compound; space group; method; remark; E_f [eV atom⁻¹]; observed
Ag6SnSO8; I41/amd; PBEsol+D3(BJ); doubtful: it includes the strain energy of another functional's geometry; -0.64; -
rhombohedral Ga₂CuPt₄La; R3̄m; hybrid DFT (HSE06); doubtful: it includes the strain energy of another functional's geometry; -0.86; -
monoclinic MgSrBaSi₂O₇; P2₁; hybrid DFT (HSE06); -; -3.13; -
AuCu3-type GaPu₃; -; DFT (r2SCAN); "not the ground state; doubtful: it includes the strain energy of another functional's geometry"; -0.46; formation enthalpy = -158.2 kJ/mol (solution calorimetry)
rhombohedral Pt₄Co; R3̄m; DFT (PBEsol); -; -0.03; -
monoclinic PtMnSe₄; P2/m; r2SCAN+rVV10; -; -0.54; -
rhombohedral Ga₆N₅P; R3; vdW-DF-cx; doubtful: it includes the strain energy of another functional's geometry; -0.45; -
orthorhombic Al₃NiLu₂LaGe₂; Amm2; PET-OMat-S (machine-learned potential); -; -0.71; -